Computed values

1. Al2Ir (P4/mmm, no. 123): WC atomic volume 17.0 Å³ per atom
2. hcp Mg: PET-OMAD-S (machine-learned potential) atomic volume 22.4 Å³ per atom; vs measured: volume 23.79 Å³/atom (diffraction)
3. calcite BLuO3: DFT (PBE) atomic volume 11.6 Å³ per atom; vs measured: volume 11.31 Å³/atom (diffraction)
4. Al4AsBi3 (P-4m2): PET-MAD-S 1.6 (machine-learned potential) atomic volume 29.8 Å³ per atom
5. beta-GaHO2: DFT-LDA atomic volume 7.6 Å³ per atom; vs measured: GaHO2 (Pnma): volume 8.22 Å³/atom (293 K, diffraction)
6. NaN3 (R-3m), -0.8% biaxial strain in the (0001) plane: DFT (PBEsol) atomic volume 14.4 Å³ per atom
7. GaIn2 (Fm-3m): DFT (PBEsol) atomic volume 25.0 Å³ per atom
8. CaLi2O4Si (I-42m, no. 121): DFT (PBE) atomic volume 10.6 Å³ per atom; vs measured: volume 10.33 Å³/atom (diffraction)
9. B1 HNa: r2SCAN meta-GGA atomic volume 13.8 Å³ per atom; vs measured: volume 14.53 Å³/atom (diffraction)
10. rock-salt CTa, ε_[001] = +1.2%, uniaxial: DFT (PBEsol) atomic volume 11.0 Å³ per atom; vs measured: unstrained CTa (Fm-3m): volume 11.04 Å³/atom (diffraction)
11. rock-salt LiCl (Fm-3m), +3.6% biaxial strain in the (001) plane: PET-OMat-S (machine-learned potential) atomic volume 17.8 Å³ per atom; vs measured: unstrained LiCl (Fm-3m): volume 17.00 Å³/atom (diffraction)
12. zinc-blende GaSb (F-43m), at 6 GPa: PBE+D3(BJ) atomic volume 26.2 Å³ per atom